r²SCAN run on Eu2VO4 (I4/mmm), (100) surface finished: surface energy γ = 1.19 J/m2
r2SCAN+U run on Ba4 Mn3 O10 (Cmce) finished: volumetric mass density = 6.08 g/cc, formation energy with respect to competing phases = -10 meV per atom
r²SCAN run on Sr6Ga5N (R-3c) finished: volumetric mass density = 4.46 g/cc, formation energy with respect to competing phases = -17 meV per atom, atomisation energy per atom = 3.07 eV per atom, DOS at the Fermi level = 0.58 per eV per atom [measured: density = 4.4 g/cm³ (trigonal, X-ray density)]
G₀W₀@r2SCAN (with r2SCAN's spin-orbit coupling added) run on Bi1 Ca1 Li1 (Pnma) finished: calculated direct bandgap E_g,dir (G0W0 with SOC) = 1.00 eV, calculated energy difference between the lowest direct and fundamental quasiparticle gaps (G₀W₀ including spin–orbit coupling) = 0.01 eV
r²SCAN run on Mn1 Pd5 Si1 (P4/mmm) (remark: the magnetic order is undecided) finished: total magnetic moment per atom = 0.00 Bohr magnetons per atom
r²SCAN run on Na2In2SiS6 (Cc) finished: average volume per atom = 25.2 Å³/atom [measured: volume = 24.43 Å³/atom (293 K, diffraction)]
PET-MAD run on Ga12 Ru1 Tb4 (Im-3m), (111) slab finished: adsorption energy of intact N2 from a machine-learned potential, with geometries optimized by the same potential = -1.36 eV
r²SCAN run on HgTeO3 (P-1), (011) surface finished: surface energy γ = 0.23 J/m2
r2SCAN+U run on Rb7Na4CaCe4F24 (P1) finished: average volume per atom = 18.4 Å³/atom
r²SCAN run on Mo3Ir (Pm-3n), (310) surface finished: surface energy γ = 3.03 J/m2
r2SCAN+U+rVV10 run on Ge2 Mn1 Se4 (R-3m) finished: volumetric mass density = 5.61 g/cc, formation energy with respect to competing phases = 59 meV per atom, DOS at the Fermi level = 0.23 per eV per atom
r2SCAN+rVV10 run on Ba1 Lu2 Te4 (Pnma), (111) slab finished: surface energy γ = 0.72 J/m2
rev-vdW-DF2 run on As3Se2 (R-3m), (01-15) surface finished: vacuum work function = 5.04 eV
r²SCAN run on Cs3IO5 (P4/nmm) finished: average volume per atom = 22.4 Å³/atom
r2SCAN+rVV10 run on B2 Ca2 Fe1 Ru1 (P-4m2) finished: site magnetic moment (max.) = 1.98 μB, magnetization = 0.21 T, abs((N_↑ − N_↓)/(N_↑ + N_↓)) at E_F = 51 %, energetic preference for ferromagnetism over the lowest-lying alternative ordering = 10 meV per magnetic atom
r²SCAN run on beta-strontium carbodiimide (R-3m) finished: energy of the self-trapped hole level above the valence band maximum = 1.14 eV, E_ST (hole) = 0.33 eV
r2SCAN+D4 run on Zr2PSe2 (P63mc) finished: average volume per atom = 22.8 Å³/atom
r²SCAN run on Ce2Co12Si7 (P-6) finished: E_f = -0.44 eV per atom
the study of adsorption in HSE06 (starting from r2SCAN's structures) run on Hf2 N3 Y2 (R-3m), (10-17) slab finished: DFT-HSE06 adsorption energy of atomic oxygen = -3.459 eV
r²SCAN run on rhombohedral tetraaluminium tricarbide, neutral aluminum-site vacancy, Al-rich conditions finished: defect formation enthalpy ΔH_f = 4.12 eV
r²SCAN run on Ti(CO3)2 (P21/c) finished: E_ST (electron) = 0.20 eV, self-trapped electron level depth = 0.84 eV
r²SCAN run on Bi1 Zr5 (P-62m) finished: E_f = -0.10 eV per atom
DD-r2SCANH with spin-orbit coupling run on Ag1 K2 Nb1 S4 (Fddd) finished: minimum direct energy gap less the fundamental gap with the dielectric-dependent hybrid DD-r²SCANH = 0.00 eV
r²SCAN run on N3 Y1 Zr2 (I4/mmm), (110) slab (remark: on (110), C next to Zr, H to N) finished: E_ads(dissociated CH4, adjacent fragments, r2SCAN) = 0.42 eV